Calculated properties

When Fe3Ga4 (C2/m) is measured, the Debye temperature is 230 K (base-centred monoclinic, calorimetric, specific heat). Fe3Ga4 (C2/m) was studied in r2SCAN (remark: metallic, and in good metals electrons carry most of the heat), where its bulk/shear modulus ratio equals 1.87, its longitudinal sound velocity equals 5.25 km/s, its transverse sound velocity equals 2.94 km/s, its Debye-averaged speed of sound equals 3.27 km/s, its Θ$_D$ equals 407 K and its minimum phonon thermal conductivity equals 1.1 W m-1 K-1.